Relaxed structures from a DFT study of Zn on B's site in BN (F-43m)

They can include metastable forms and reference structures, such as a clean host or a free molecule. Learned potentials proposed many of the starting structures, and made any amorphous part.

A periodic cell (B139N140Zn, charge -1), relaxed in r2SCAN:
280
Lattice="0 -10.829 -7.2194 10.829 7.2194 0 7.2194 0 10.829" pbc="T T T"
N 2.746 -8.086 -6.311
N 1.049 -9.78 -6.17
N 9.779 -4.658 -6.17
B 3.621 -9.017 -5.403
B 1.816 -7.208 -5.407
B 5.415 -7.22 -5.41
B 7.21 -5.423 -5.405
B 8.999 -3.642 -5.389
B 10.863 -1.778 -5.389
N 2.743 -9.921 -4.473
N 0.908 -8.083 -4.477
N 4.52 -8.119 -4.503
N 2.716 -6.309 -4.509
N 6.311 -6.322 -4.504
N 4.518 -4.511 -4.513
N 8.086 -4.517 -4.475
N 6.318 -2.706 -4.514
N 9.928 -2.708 -4.509
B 1.812 -9.013 -3.598
B 3.613 -7.216 -3.606
B 7.217 -7.223 -3.603
B 1.81 -5.413 -3.611
B 5.414 -5.415 -3.606
B 9.014 -5.424 -3.596
B 3.617 -3.612 -3.613
B 7.208 -3.612 -3.598
B 10.826 -3.609 -3.613
B 9.028 -1.807 -3.614
B 10.833 0.016 -3.597
N 2.71 -8.113 -2.699
N 6.318 -8.123 -2.701
N 4.513 -6.316 -2.706
N 8.117 -6.323 -2.696
N 2.715 -4.518 -2.712
N 6.31 -4.511 -2.699
N 9.923 -4.514 -2.703
N 4.523 -2.712 -2.713
N 8.12 -2.705 -2.704
N 11.729 -2.703 -2.707
N 6.319 -0.903 -2.709
N 9.925 -0.898 -2.704
N 8.121 0.902 -2.708
N 11.732 0.916 -2.698
B 3.609 -9.019 -1.804
B 5.414 -7.216 -1.805
B 3.613 -5.415 -1.805
B 7.217 -5.412 -1.804
B 10.827 -5.415 -1.804
B 1.815 -3.619 -1.813
B 5.415 -3.612 -1.803
B 9.023 -3.609 -1.805
B 12.628 -3.607 -1.81
B 3.623 -1.815 -1.814
B 7.22 -1.804 -1.805
B 10.827 -1.802 -1.807
B 5.415 -0.002 -1.805
B 9.023 0.001 -1.805
B 12.633 0.008 -1.802
B 7.22 1.804 -1.805
B 10.829 1.812 -1.8
N 1.049 -1.05 -1.049
N 4.507 -8.114 -0.908
N 8.123 -8.124 -0.901
N 2.706 -6.311 -0.901
N 6.318 -6.309 -0.909
N 9.926 -6.319 -0.9
N 4.52 -4.519 -0.901
N 8.122 -4.511 -0.901
N 11.729 -4.512 -0.902
N 2.744 -2.743 -0.907
N 6.318 -2.707 -0.901
N 9.925 -2.705 -0.902
N 13.524 -2.704 -0.913
N 4.516 -0.906 -0.904
N 8.12 -0.901 -0.9
N 11.727 -0.897 -0.904
N 6.317 0.9 -0.902
N 9.923 0.904 -0.901
N 8.119 2.703 -0.902
N 11.732 2.71 -0.901
N 9.928 4.509 -0.899
B 5.406 -9.014 -0.01
B 3.606 -7.212 -0.002
B 7.217 -7.208 -0.011
B 5.417 -5.414 -0.003
B 9.025 -5.415 0.001
B 12.633 -5.414 0
B 3.621 -3.621 -0.002
B 7.219 -3.61 0
B 10.828 -3.608 -0.002
B 14.425 -3.605 -0.014
B 1.83 -1.83 -0.032
B 5.414 -1.806 0.001
B 9.023 -1.804 0
B 12.628 -1.8 -0.006
Zn 0 0 0
B 3.606 -0.002 0.001
B 7.217 -0.001 0.002
B 10.826 0.005 -0.001
B 5.409 1.799 0.002
B 9.021 1.806 0.002
B 12.631 1.81 0.001
B 7.205 3.596 0.005
B 10.827 3.615 0.002
B 8.998 5.389 0.034
N 6.312 -8.085 0.867
N 4.506 -6.306 0.898
N 8.124 -6.313 0.901
N 11.73 -6.318 0.901
N 2.705 -4.51 0.904
N 6.318 -4.511 0.903
N 9.928 -4.51 0.901
N 13.532 -4.511 0.899
N 4.515 -2.709 0.904
N 8.122 -2.707 0.903
N 11.729 -2.704 0.899
N 15.304 -2.701 0.865
N 2.71 -0.901 0.902
N 6.317 -0.904 0.905
N 9.925 -0.901 0.903
N 13.525 -0.894 0.895
N 4.512 0.9 0.907
N 8.119 0.901 0.905
N 11.726 0.906 0.902
N 6.306 2.696 0.906
N 9.92 2.705 0.907
N 8.084 4.475 0.909
N 11.726 4.511 0.902
B 7.187 -8.999 1.78
B 5.405 -7.206 1.795
B 9.022 -7.223 1.808
B 7.22 -5.415 1.804
B 10.83 -5.415 1.803
B 5.414 -3.609 1.806
B 9.025 -3.61 1.804
B 12.635 -3.608 1.802
B 16.218 -3.576 1.778
B 3.605 -1.801 1.803
B 7.219 -1.806 1.806
B 10.829 -1.804 1.804
B 14.427 -1.793 1.793
B 1.83 0.034 1.832
B 5.412 -0.002 1.808
B 9.023 0 1.806
B 12.628 0.007 1.802
B 7.213 1.799 1.81
B 10.824 1.808 1.806
B 14.432 1.811 1.803
B 9.013 3.598 1.816
B 12.626 3.616 1.802
B 10.794 5.39 1.832
N 6.171 -9.78 2.56
N 8.121 -8.119 2.709
N 6.315 -6.313 2.704
N 9.931 -6.314 2.706
N 4.51 -4.51 2.707
N 8.124 -4.512 2.706
N 11.733 -4.511 2.704
N 15.337 -4.509 2.709
N 6.319 -2.709 2.708
N 9.928 -2.707 2.706
N 13.534 -2.703 2.701
N 4.515 -0.904 2.712
N 8.122 -0.904 2.709
N 11.73 -0.9 2.705
N 15.305 -0.864 2.699
N 6.316 0.898 2.713
N 9.924 0.901 2.71
N 13.524 0.915 2.706
N 8.114 2.696 2.716
N 11.726 2.708 2.71
N 9.919 4.476 2.745
N 13.532 4.514 2.707
N 11.727 6.32 2.713
B 9.051 -8.999 3.643
B 7.22 -7.223 3.607
B 10.845 -7.207 3.614
B 5.414 -5.414 3.608
B 9.027 -5.417 3.608
B 12.641 -5.41 3.61
B 7.221 -3.612 3.609
B 10.834 -3.61 3.606
B 14.444 -3.607 3.608
B 5.414 -1.806 3.61
B 9.025 -1.806 3.61
B 12.637 -1.804 3.605
B 16.219 -1.778 3.575
B 3.622 0.004 3.625
B 7.219 -0.004 3.614
B 10.829 0 3.61
B 14.426 0.016 3.603
B 5.418 1.804 3.618
B 9.021 1.799 3.617
B 12.628 1.811 3.609
B 10.822 3.597 3.625
B 14.435 3.612 3.608
B 12.628 5.419 3.608
N 8.126 -6.317 4.51
N 11.744 -6.307 4.513
N 6.317 -4.512 4.51
N 9.932 -4.513 4.508
N 13.538 -4.511 4.513
N 4.511 -2.708 4.511
N 8.124 -2.71 4.51
N 11.735 -2.707 4.507
N 15.339 -2.708 4.507
N 6.318 -0.906 4.514
N 9.929 -0.905 4.511
N 13.537 -0.9 4.507
N 17.149 -0.897 4.508
N 4.522 0.903 4.525
N 8.121 0.897 4.516
N 11.731 0.902 4.512
N 15.339 0.908 4.511
N 9.925 2.695 4.525
N 13.535 2.709 4.513
N 11.73 4.51 4.518
N 13.537 6.316 4.516
B 7.222 -5.42 5.409
B 10.837 -5.411 5.414
B 5.415 -3.609 5.414
B 9.029 -3.616 5.409
B 12.639 -3.609 5.412
B 7.221 -1.808 5.415
B 10.836 -1.808 5.409
B 14.445 -1.808 5.407
B 5.419 0 5.422
B 9.025 -0.005 5.418
B 12.64 -0.001 5.408
B 16.248 -0.002 5.409
B 7.22 1.802 5.42
B 10.828 1.799 5.421
B 14.44 1.806 5.414
B 9.023 3.603 5.421
B 12.633 3.611 5.416
B 14.438 5.415 5.415
N 8.125 -4.522 6.305
N 6.317 -2.71 6.313
N 9.935 -2.715 6.306
N 8.126 -0.908 6.315
N 11.744 -0.904 6.305
N 15.343 -0.903 6.313
N 6.318 0.903 6.319
N 9.93 0.897 6.317
N 13.538 0.903 6.315
N 17.146 0.906 6.317
N 11.732 2.706 6.319
N 15.341 2.709 6.317
N 13.536 4.512 6.319
N 15.339 6.316 6.315
B 7.224 -3.624 7.205
B 9.036 -1.816 7.207
B 12.64 -1.806 7.213
B 7.222 -0.002 7.225
B 10.845 -0.007 7.207
B 14.441 -0.002 7.216
B 9.021 1.797 7.226
B 12.636 1.804 7.221
B 16.243 1.805 7.219
B 10.827 3.606 7.222
B 14.441 3.612 7.222
B 16.248 5.418 7.223
N 8.128 -2.745 8.085
N 6.32 -0.901 8.118
N 9.965 -0.91 8.086
N 8.121 0.898 8.12
N 11.737 0.901 8.12
N 9.926 2.703 8.124
N 13.538 2.707 8.122
N 17.145 2.705 8.12
N 15.343 4.514 8.124
B 7.253 -1.831 8.999
B 9.051 -0.035 9
B 10.827 1.799 9.029
B 12.634 3.609 9.024
B 16.247 3.613 9.029
B 14.442 5.419 9.028
N 9.932 0.898 9.93
N 11.735 2.708 9.926
N 13.534 4.51 9.925

A periodic cell (B139N140Zn, charge +1, atomic moments summing to 1.7 μB), relaxed in r2SCAN:
280
Lattice="0 -10.829 -7.2194 10.829 7.2194 0 7.2194 0 10.829" pbc="T T T"
N 2.737 -8.091 -6.311
N 1.045 -9.778 -6.171
N 9.801 -4.67 -6.168
B 3.621 -9.019 -5.409
B 1.811 -7.203 -5.411
B 5.415 -7.22 -5.415
B 7.209 -5.422 -5.41
B 8.999 -3.621 -5.388
B 10.836 -1.768 -5.385
N 2.735 -9.919 -4.483
N 0.91 -8.089 -4.484
N 4.518 -8.12 -4.508
N 2.714 -6.31 -4.512
N 6.314 -6.321 -4.508
N 4.516 -4.511 -4.515
N 8.099 -4.521 -4.487
N 6.32 -2.707 -4.516
N 9.929 -2.706 -4.511
B 1.808 -9.017 -3.597
B 3.611 -7.217 -3.61
B 7.219 -7.224 -3.606
B 1.804 -5.414 -3.612
B 5.413 -5.413 -3.61
B 9.019 -5.425 -3.595
B 3.613 -3.61 -3.615
B 7.21 -3.605 -3.601
B 10.828 -3.611 -3.607
B 9.021 -1.801 -3.609
B 10.823 0.015 -3.598
N 2.71 -8.116 -2.704
N 6.318 -8.124 -2.706
N 4.513 -6.316 -2.71
N 8.119 -6.322 -2.701
N 2.713 -4.517 -2.714
N 6.314 -4.511 -2.707
N 9.926 -4.514 -2.706
N 4.52 -2.711 -2.714
N 8.121 -2.705 -2.708
N 11.731 -2.705 -2.709
N 6.318 -0.903 -2.71
N 9.925 -0.898 -2.707
N 8.121 0.901 -2.71
N 11.732 0.911 -2.703
B 3.609 -9.023 -1.806
B 5.415 -7.216 -1.809
B 3.611 -5.416 -1.806
B 7.219 -5.41 -1.806
B 10.829 -5.417 -1.804
B 1.81 -3.625 -1.813
B 5.416 -3.61 -1.804
B 9.024 -3.608 -1.805
B 12.63 -3.611 -1.808
B 3.623 -1.812 -1.812
B 7.219 -1.803 -1.805
B 10.826 -1.802 -1.805
B 5.416 -0.001 -1.808
B 9.02 0.001 -1.804
B 12.631 0.004 -1.803
B 7.217 1.802 -1.807
B 10.824 1.807 -1.803
N 1.046 -1.058 -1.045
N 4.508 -8.115 -0.911
N 8.124 -8.122 -0.904
N 2.706 -6.313 -0.904
N 6.318 -6.307 -0.914
N 9.928 -6.318 -0.902
N 4.518 -4.517 -0.906
N 8.123 -4.51 -0.904
N 11.731 -4.512 -0.905
N 2.737 -2.74 -0.912
N 6.318 -2.706 -0.904
N 9.927 -2.706 -0.905
N 13.529 -2.705 -0.912
N 4.513 -0.905 -0.905
N 8.12 -0.902 -0.903
N 11.729 -0.899 -0.905
N 6.316 0.9 -0.904
N 9.924 0.903 -0.903
N 8.119 2.703 -0.904
N 11.732 2.707 -0.904
N 9.927 4.504 -0.903
B 5.408 -9.014 -0.016
B 3.606 -7.214 -0.004
B 7.22 -7.202 -0.017
B 5.417 -5.412 -0.003
B 9.027 -5.412 -0.002
B 12.633 -5.415 -0.002
B 3.621 -3.622 0.003
B 7.22 -3.609 -0.001
B 10.829 -3.608 -0.002
B 14.426 -3.609 -0.015
B 1.831 -1.842 -0.011
B 5.415 -1.806 0
B 9.024 -1.805 -0.001
B 12.628 -1.802 -0.005
B 3.61 -0.002 -0.001
B 7.218 -0.002 0
B 10.825 0.001 -0.001
B 5.411 1.8 -0.002
B 9.02 1.802 0
B 12.632 1.805 0.001
B 7.206 3.595 -0.003
B 10.826 3.603 0.002
B 8.995 5.379 0.014
N 6.313 -8.082 0.863
N 4.507 -6.306 0.896
N 8.125 -6.311 0.897
N 11.732 -6.317 0.9
N 2.707 -4.512 0.902
N 6.318 -4.51 0.901
N 9.929 -4.509 0.899
N 13.536 -4.512 0.899
N 4.514 -2.709 0.903
N 8.122 -2.707 0.901
N 11.732 -2.705 0.899
N 15.314 -2.698 0.871
N 2.707 -0.903 0.9
N 6.316 -0.904 0.902
N 9.926 -0.902 0.9
N 13.528 -0.895 0.895
N 4.51 0.9 0.903
N 8.12 0.9 0.902
N 11.728 0.905 0.9
N 6.309 2.698 0.903
N 9.923 2.703 0.904
N 8.094 4.479 0.909
N 11.729 4.503 0.903
B 7.194 -8.98 1.763
B 5.407 -7.201 1.792
B 9.026 -7.213 1.799
B 7.221 -5.411 1.801
B 10.831 -5.411 1.8
B 5.416 -3.61 1.805
B 9.025 -3.608 1.802
B 12.634 -3.608 1.8
B 16.216 -3.587 1.771
B 3.61 -1.809 1.807
B 7.22 -1.806 1.804
B 10.829 -1.804 1.802
B 14.425 -1.794 1.794
B 1.829 0.008 1.835
B 5.414 -0.004 1.806
B 9.024 -0.002 1.804
B 12.628 0.005 1.802
B 7.215 1.797 1.806
B 10.827 1.802 1.807
B 14.434 1.809 1.804
B 9.016 3.592 1.816
B 12.632 3.605 1.808
B 10.808 5.37 1.846
N 6.188 -9.769 2.558
N 8.122 -8.113 2.705
N 6.316 -6.311 2.703
N 9.931 -6.313 2.704
N 4.511 -4.51 2.706
N 8.124 -4.511 2.705
N 11.735 -4.511 2.703
N 15.346 -4.509 2.708
N 6.318 -2.709 2.707
N 9.928 -2.707 2.705
N 13.538 -2.705 2.703
N 4.513 -0.905 2.709
N 8.122 -0.904 2.706
N 11.732 -0.902 2.704
N 15.311 -0.866 2.698
N 6.316 0.898 2.709
N 9.926 0.9 2.708
N 13.527 0.912 2.705
N 8.117 2.696 2.713
N 11.729 2.705 2.71
N 9.922 4.472 2.745
N 13.535 4.511 2.707
N 11.729 6.315 2.711
B 9.05 -8.988 3.616
B 7.219 -7.212 3.605
B 10.842 -7.205 3.603
B 5.412 -5.411 3.607
B 9.026 -5.412 3.604
B 12.638 -5.41 3.605
B 7.22 -3.61 3.607
B 10.832 -3.608 3.604
B 14.44 -3.607 3.606
Zn 18.033 -3.606 3.603
B 5.416 -1.809 3.609
B 9.025 -1.806 3.607
B 12.635 -1.802 3.605
B 16.213 -1.765 3.581
B 3.621 -0.005 3.622
B 7.22 -0.005 3.61
B 10.83 -0.001 3.608
B 14.425 0.017 3.605
B 5.418 1.802 3.612
B 9.024 1.797 3.614
B 12.63 1.807 3.61
B 10.828 3.591 3.628
B 14.437 3.609 3.61
B 12.634 5.41 3.614
N 8.125 -6.314 4.51
N 11.74 -6.31 4.511
N 6.317 -4.512 4.509
N 9.931 -4.512 4.507
N 13.54 -4.512 4.511
N 4.512 -2.709 4.511
N 8.124 -2.709 4.509
N 11.736 -2.708 4.507
N 15.347 -2.708 4.505
N 6.317 -0.905 4.512
N 9.929 -0.905 4.51
N 13.538 -0.901 4.508
N 17.149 -0.894 4.508
N 4.518 0.903 4.518
N 8.122 0.897 4.513
N 11.732 0.901 4.512
N 15.339 0.908 4.511
N 9.927 2.695 4.522
N 13.535 2.709 4.513
N 11.733 4.509 4.516
N 13.538 6.315 4.513
B 7.217 -5.415 5.409
B 10.834 -5.41 5.41
B 5.413 -3.611 5.411
B 9.025 -3.613 5.406
B 12.636 -3.607 5.41
B 7.22 -1.808 5.411
B 10.834 -1.806 5.407
B 14.44 -1.802 5.41
B 5.418 -0.003 5.416
B 9.026 -0.004 5.412
B 12.638 0.002 5.41
B 16.24 0.006 5.412
B 7.222 1.803 5.414
B 10.831 1.8 5.419
B 14.438 1.808 5.413
B 9.026 3.604 5.418
B 12.635 3.609 5.417
B 14.438 5.411 5.414
N 8.124 -4.519 6.308
N 6.317 -2.71 6.313
N 9.933 -2.713 6.307
N 8.125 -0.907 6.314
N 11.74 -0.905 6.308
N 15.343 -0.902 6.313
N 6.318 0.904 6.316
N 9.93 0.898 6.317
N 13.538 0.903 6.315
N 17.145 0.906 6.317
N 11.733 2.706 6.319
N 15.341 2.709 6.316
N 13.538 4.512 6.318
N 15.341 6.316 6.314
B 7.214 -3.625 7.203
B 9.031 -1.814 7.202
B 12.638 -1.803 7.214
B 7.221 -0.001 7.215
B 10.842 0.001 7.207
B 14.438 0.001 7.217
B 9.026 1.805 7.217
B 12.636 1.806 7.218
B 16.238 1.805 7.217
B 10.83 3.61 7.218
B 14.438 3.61 7.219
B 16.243 5.413 7.215
N 8.13 -2.74 8.089
N 6.321 -0.902 8.118
N 9.955 -0.913 8.093
N 8.12 0.901 8.118
N 11.735 0.902 8.12
N 9.927 2.707 8.121
N 13.538 2.707 8.121
N 17.144 2.705 8.118
N 15.343 4.513 8.122
B 7.227 -1.842 8.99
B 9.048 -0.009 8.994
B 10.831 1.807 9.02
B 12.635 3.61 9.02
B 16.239 3.605 9.021
B 14.439 5.415 9.022
N 9.927 0.901 9.927
N 11.733 2.708 9.924
N 13.537 4.511 9.924

A periodic cell (B63N64Zn, charge +1, net moment 2 μB), relaxed in HSE06 with forces of up to 0.10 eV/Å left:
128
Lattice="-7.2194 0 7.2194 0 7.2194 7.2194 -7.2194 7.2194 0" pbc="T T T"
B -3.61 3.609 0.001
B -1.84 0.005 1.833
B -3.615 1.808 1.809
B -5.41 3.603 1.809
B -1.808 3.616 1.809
B -3.604 5.41 1.809
B -5.38 7.213 1.834
N -2.708 2.707 2.706
N -4.511 4.511 2.707
N -6.318 6.316 2.705
N -8.121 8.121 2.705
B -3.612 0.008 3.612
B -5.415 1.804 3.612
B -1.809 1.809 3.614
B -7.212 3.606 3.613
B -3.609 3.609 3.611
B -0.007 3.612 3.613
B -9.026 5.411 3.619
B -5.41 5.409 3.614
B -1.804 5.415 3.612
B -7.219 7.219 3.613
B -3.607 7.21 3.612
B -5.413 9.026 3.619
N -4.513 2.706 4.511
N -6.315 4.513 4.511
N -2.707 4.512 4.512
N -8.121 6.317 4.509
N -4.512 6.315 4.511
N -9.926 8.123 4.511
N -6.317 8.121 4.509
N -8.123 9.925 4.511
B -3.608 1.806 5.411
B -9.029 3.619 5.413
B -5.413 3.612 5.411
B -1.807 3.606 5.411
B -10.819 5.409 5.413
B -7.219 5.415 5.416
B -3.611 5.412 5.411
B -9.024 7.219 5.416
B -5.415 7.218 5.416
B -7.22 9.023 5.416
B -3.619 9.029 5.413
B -5.41 10.819 5.413
N -6.319 2.71 6.318
N -8.122 4.513 6.316
N -4.513 4.513 6.313
N -9.926 6.316 6.316
N -6.317 6.317 6.315
N -2.709 6.319 6.318
N -11.73 8.119 6.318
N -8.122 8.121 6.314
N -4.512 8.121 6.315
N -9.926 9.924 6.313
N -6.316 9.925 6.316
N -8.12 11.727 6.317
B -5.383 1.837 7.211
B -7.221 3.616 7.221
B -3.61 3.609 7.201
B -9.024 5.415 7.222
B -5.416 5.416 7.219
B -1.836 5.381 7.211
B -10.823 7.217 7.221
B -7.22 7.219 7.22
B -3.615 7.22 7.221
B -9.022 9.021 7.219
B -5.415 9.022 7.222
B -7.218 10.822 7.221
N -8.123 2.713 8.12
N -9.926 4.512 8.122
N -6.316 4.514 8.122
N -11.727 6.315 8.119
N -8.121 6.317 8.121
N -4.513 6.316 8.122
N -9.926 8.122 8.122
N -6.317 8.121 8.121
N -2.711 8.123 8.119
N -11.71 9.948 8.129
N -8.122 9.924 8.122
N -4.512 9.925 8.123
N -9.948 11.709 8.129
N -6.316 11.725 8.12
N -13.385 8.275 8.277
N -8.273 13.382 8.277
B -5.414 3.621 9.028
B -7.221 5.416 9.026
B -3.621 5.413 9.027
B -9.022 7.217 9.025
B -5.417 7.221 9.026
B -10.817 9.025 9.027
B -7.218 9.021 9.026
B -9.024 10.816 9.027
B -7.222 1.842 9.054
B -7.217 12.595 9.054
N -8.123 4.513 9.928
N -9.925 6.315 9.927
N -6.316 6.316 9.926
N -11.71 8.127 9.945
N -8.123 8.121 9.926
N -4.514 8.122 9.927
N -13.532 9.949 9.946
N -9.927 9.926 9.924
N -6.316 9.924 9.927
N -11.731 11.731 9.924
N -8.126 11.708 9.946
N -9.948 13.53 9.946
B -5.412 5.411 10.822
B -7.219 7.219 10.829
B -9.026 9.026 10.822
B -10.829 10.828 10.829
N -8.117 6.32 11.736
N -9.949 8.128 11.709
N -6.321 8.117 11.736
N -11.732 9.925 11.727
N -8.128 9.95 11.709
N -13.53 11.707 11.708
N -9.926 11.732 11.727
N -11.709 13.529 11.709
B -9.054 7.234 12.607
B -7.237 9.056 12.606
B -14.421 12.601 12.606
B -12.604 14.423 12.607
N -8.272 8.275 13.411
N -13.386 13.382 13.411
N -9.954 9.954 13.533
N -11.704 11.703 13.532
Zn -7.219 7.219 14.413
B -9.063 9.065 14.42
B -12.595 12.592 14.42

A periodic cell (B63N64Zn, charge -1), relaxed in HSE06 with forces of up to 0.16 eV/Å left:
128
Lattice="-7.2194 0 7.2194 0 7.2194 7.2194 -7.2194 7.2194 0" pbc="T T T"
N -2.707 2.706 2.706
N -4.513 4.514 2.705
N -6.319 6.318 2.708
N -8.118 8.118 2.708
B -3.61 3.61 3.61
B -5.418 5.417 3.609
B -7.219 7.218 3.606
B -9.02 9.02 3.607
N -4.512 2.706 4.512
N -6.316 4.512 4.512
N -2.707 4.513 4.511
N -8.123 6.315 4.513
N -4.512 6.316 4.512
N -9.925 8.122 4.512
N -6.316 8.121 4.512
N -8.122 9.925 4.512
B -5.419 3.606 5.419
B -7.22 5.413 5.414
B -3.608 5.417 5.419
B -9.025 7.219 5.415
B -5.413 7.219 5.414
B -10.832 9.019 5.418
B -7.218 9.025 5.414
B -9.022 10.83 5.418
N -6.32 2.709 6.32
N -8.123 4.514 6.315
N -4.514 4.512 6.315
N -9.925 6.315 6.314
N -6.318 6.317 6.316
N -2.709 6.319 6.318
N -11.729 8.118 6.32
N -8.12 8.121 6.316
N -4.514 8.122 6.316
N -9.926 9.924 6.315
N -6.316 9.925 6.315
N -8.12 11.728 6.318
B -7.219 3.606 7.221
B -9.026 5.413 7.22
B -5.414 5.413 7.22
B -10.832 7.218 7.221
B -7.22 7.219 7.221
B -3.606 7.218 7.22
B -9.025 9.024 7.221
B -5.413 9.025 7.219
B -10.829 10.828 7.225
B -7.219 10.833 7.221
B -12.611 9.047 7.253
B -9.047 12.61 7.252
N -8.117 2.708 8.118
N -9.926 4.512 8.122
N -6.315 4.514 8.123
N -11.731 6.32 8.118
N -8.121 6.316 8.12
N -4.514 6.315 8.123
N -9.925 8.123 8.122
N -6.317 8.122 8.12
N -2.708 8.117 8.118
N -8.123 9.925 8.122
N -4.512 9.925 8.122
N -11.706 9.952 8.123
N -9.952 11.705 8.121
N -6.319 11.729 8.12
N -13.394 8.264 8.265
N -8.265 13.394 8.264
B -9.02 3.606 9.02
B -10.831 5.418 9.021
B -7.219 5.413 9.027
B -9.025 7.219 9.026
B -5.414 7.219 9.026
B -12.611 7.252 9.048
B -14.405 9.046 9.048
B -10.825 9.029 9.03
B -7.22 9.024 9.026
B -3.606 9.02 9.021
B -12.629 10.833 9.031
B -9.029 10.825 9.03
B -5.417 10.83 9.022
B -10.832 12.628 9.03
B -7.253 12.612 9.047
B -9.047 14.405 9.05
N -8.122 4.511 9.924
N -9.926 6.316 9.925
N -6.315 6.315 9.924
N -8.123 8.122 9.924
N -4.513 8.123 9.924
N -9.927 9.927 9.926
N -6.316 9.925 9.925
N -11.731 11.732 9.926
N -11.705 8.124 9.952
N -13.534 9.952 9.952
N -8.122 11.704 9.952
N -9.954 13.534 9.954
B -9.02 5.417 10.831
B -10.829 7.225 10.83
B -7.219 7.218 10.833
B -12.629 9.029 10.836
B -9.029 9.029 10.825
B -5.417 9.02 10.833
B -14.433 10.828 10.83
B -10.829 10.829 10.83
B -7.225 10.828 10.831
B -12.629 12.627 10.826
B -9.028 12.628 10.834
B -10.83 14.434 10.831
N -8.119 6.319 11.728
N -9.951 8.123 11.705
N -6.32 8.118 11.728
N -11.73 9.927 11.73
N -8.124 9.951 11.706
N -13.535 11.705 11.706
N -9.927 11.732 11.73
N -11.706 13.533 11.704
B -9.047 7.252 12.612
B -10.834 9.028 12.63
B -7.251 9.046 12.612
B -12.629 10.824 12.63
B -9.029 10.834 12.629
B -14.406 12.611 12.613
B -10.825 12.628 12.63
B -12.61 14.406 12.611
N -8.267 8.268 13.392
N -13.391 13.391 13.391
N -9.953 9.952 13.531
N -11.706 11.704 13.534
Zn -7.219 7.219 14.436
B -9.048 9.047 14.407
B -10.828 10.828 14.433
B -12.612 12.611 14.407

A periodic cell (B63N64Zn, charge +3), relaxed in HSE06:
128
Lattice="-7.2194 0 7.2194 0 7.2194 7.2194 -7.2194 7.2194 0" pbc="T T T"
B -1.815 3.614 1.804
B -3.607 5.405 1.804
B -5.388 7.208 1.818
N -2.711 2.704 2.705
N -4.516 4.509 2.705
N -6.323 6.316 2.702
N -8.123 8.116 2.702
B -3.614 0.018 3.604
B -1.814 1.808 3.606
B -7.206 3.605 3.605
B -3.614 3.606 3.604
B -0.021 3.608 3.605
B -5.413 5.405 3.606
B -1.812 5.407 3.604
B -7.224 7.216 3.606
B -3.613 7.195 3.604
B -5.419 9.021 3.613
N -4.516 2.705 4.511
N -6.319 4.511 4.509
N -2.711 4.508 4.511
N -8.127 6.313 4.508
N -4.516 6.313 4.509
N -9.93 8.119 4.509
N -6.32 8.119 4.508
N -8.127 9.921 4.509
B -5.389 0.001 5.387
B -3.608 1.807 5.403
B -5.415 3.612 5.403
B -1.813 3.601 5.403
B -7.221 5.414 5.409
B -3.619 5.406 5.403
B -9.026 7.218 5.41
B -5.42 7.214 5.409
B -1.839 7.212 5.387
B -7.225 9.019 5.409
B -3.624 9.023 5.411
B -5.416 10.815 5.41
B -7.22 12.598 5.384
N -6.321 2.711 6.318
N -8.127 4.512 6.314
N -4.517 4.51 6.312
N -9.929 6.313 6.314
N -6.32 6.314 6.314
N -2.717 6.313 6.317
N -11.73 8.119 6.318
N -8.125 8.119 6.314
N -4.517 8.119 6.314
N -9.93 9.922 6.313
N -6.32 9.92 6.314
N -8.126 11.721 6.317
B -5.384 1.837 7.205
B -7.224 3.618 7.214
B -3.614 3.606 7.188
B -9.026 5.415 7.217
B -5.421 5.414 7.212
B -1.844 5.375 7.205
B -10.823 7.216 7.214
B -7.223 7.216 7.213
B -3.623 7.216 7.214
Zn -0.004 7.216 7.215
B -9.025 9.018 7.212
B -5.42 9.018 7.216
B -7.223 10.815 7.214
B -3.614 10.826 7.223
N -8.125 2.713 8.119
N -9.929 4.511 8.123
N -6.32 4.511 8.12
N -11.728 6.314 8.118
N -8.125 6.315 8.122
N -4.518 6.313 8.12
N -9.929 8.119 8.121
N -6.321 8.117 8.121
N -2.718 8.118 8.118
N -11.71 9.95 8.134
N -8.126 9.92 8.121
N -4.517 9.921 8.123
N -9.956 11.702 8.134
N -6.322 11.719 8.118
N -13.382 8.28 8.268
N -8.284 13.372 8.267
B -7.227 1.836 9.04
B -5.419 3.621 9.018
B -7.225 5.415 9.019
B -3.628 5.412 9.017
B -9.025 7.214 9.019
B -5.422 7.218 9.019
B -1.838 7.225 9.037
B -10.818 9.021 9.017
B -7.221 9.017 9.019
B -3.62 9.027 9.023
B -9.027 10.812 9.018
B -5.412 10.819 9.024
B -7.219 12.597 9.04
N -8.126 4.511 9.927
N -9.929 6.313 9.927
N -6.321 6.314 9.928
N -11.71 8.134 9.948
N -8.125 8.118 9.928
N -4.518 8.119 9.927
N -13.527 9.949 9.948
N -9.931 9.924 9.928
N -6.321 9.921 9.926
N -11.735 11.727 9.928
N -8.139 11.703 9.947
N -9.956 13.518 9.948
B -5.42 5.412 10.815
B -7.223 7.216 10.822
B -9.027 9.02 10.815
B -5.415 9.025 10.824
B -10.833 10.826 10.822
B -9.028 12.63 10.832
N -8.122 6.315 11.736
N -9.951 8.132 11.713
N -6.324 8.117 11.736
N -11.734 9.924 11.73
N -8.136 9.948 11.71
N -13.529 11.704 11.71
N -9.932 11.728 11.731
N -11.715 13.521 11.713
B -7.226 9.054 12.604
B -9.03 10.836 12.629
B -10.823 12.629 12.63
N -8.279 8.276 13.408
N -13.387 13.376 13.408
N -9.959 9.953 13.532
N -11.707 11.699 13.532
B -9.067 9.061 14.424
B -12.599 12.591 14.424
